Calculated properties

## monoclinic ordered Ag2Te0.5Se0.5 in P21
DFT-r2SCAN results
ΔHf: -0.1 eV/atom

## Ta3W2Os in Cmmm
DFT-r2SCAN results
ΔHf: -0.3 eV/atom

## cubic HgLa3 in Pm-3m
DFT-r2SCAN results
ΔHf: -0.2 eV/atom

## hexagonal scandium monotelluride (ScTe) in P63/mmc
DFT-r2SCAN results
ΔHf: -1.3 eV/atom

## mitrofanovite Pt3Te4 in R-3m
vdW-DF-cx results
ΔHf: -0.4 eV/atom

## monoclinic GaBeCuTe3 in Cm
DFT-r2SCAN results
ΔHf: -0.4 eV/atom

## monoclinic In2Na2SiS6 in Cc
DFT-r2SCAN results
ΔHf: -1.0 eV/atom

## Tb2NiIr in P21/m
DFT-r2SCAN results
ΔHf: -0.7 eV/atom

## monoclinic InPd2Ca2 in C2/c
r2SCAN+rVV10 results
ΔHf: -0.7 eV/atom

## tetragonal GaHg2CuS4 in I-42m
r2SCAN+rVV10 results
ΔHf: -0.4 eV/atom

## Ga2AlAsTe3 in P1
DFT-r2SCAN results
ΔHf: -0.4 eV/atom

## tetragonal AlAg16B15Se32 in I-4
r2SCANh results
ΔHf: -0.2 eV/atom

## Pd5BiSe2 in I4/mmm
DFT-r2SCAN results
ΔHf: -0.3 eV/atom

## orthorhombic TbSeI in Pmmn
rev-vdW-DF2 results
ΔHf: -1.7 eV/atom

## Mn13Ge2 in C2/m
DFT-r2SCAN results
ΔHf: -0.1 eV/atom

## orthorhombic BeLiNaF4 in Pnma
DFT-r2SCAN results
ΔHf: -3.3 eV/atom

## hexagonal Al2NiHf6 in P-62m
DFT-r2SCAN results
ΔHf: -0.4 eV/atom

## Li2BaAs in Pmmn
r2SCAN+rVV10 results
ΔHf: -0.8 eV/atom

## orthorhombic Cu2Ba3O5 in Immm
DFT-r2SCAN results
ΔHf: -2.0 eV/atom

## cubic zirconium(IV) selenide (ZrSe2) in Fd-3m
DFT-r2SCAN results
ΔHf: -1.6 eV/atom

## dolomite-type CaSnB2O6
DFT-HSE06 results
ΔHf: -2.5 eV/atom

## Co23B6 in Fm-3m
DFT-r2SCAN results
ΔHf: -0.1 eV/atom

## TiZnAl2 in P4/mmm
DFT-r2SCAN results
ΔHf: -0.4 eV/atom
expt.: TiZnAl2 (alloy, Pm-3m): formation enthalpy = -140 kJ/mol (300 K, direct drop calorimetry)

## Fe5SiB2 in I4/mcm
DFT-r2SCAN results
ΔHf: -0.3 eV/atom

## delafossite copper(I) gallium oxide in R-3m
r2SCANh results
ΔHf: -1.5 eV/atom

## monoclinic scandium orthoarsenate (ScAsO4) in P2/c
DFT-HSE06 results
ΔHf: -2.3 eV/atom

## orthorhombic HgYCsS3 in Cmcm
HSE06+D3 results
ΔHf: -1.5 eV/atom

## Ti3VO in Pm-3m
DFT-r2SCAN results
ΔHf: -1.1 eV/atom

## TiIrPt2 in P4/mmm
DFT-r2SCAN results
ΔHf: -0.9 eV/atom

## tetragonal Rh4Mg3As in I4/mmm
DFT-r2SCAN results
ΔHf: -0.6 eV/atom

## monoclinic ordered GeTe0.5Se0.5 in Cm, spin-unpolarized
DFT-r2SCAN results
ΔHf: -0.1 eV/atom

## tetragonal Ir16Hf15La8Li in P-4m2
DFT-PBEsol results
ΔHf: -0.7 eV/atom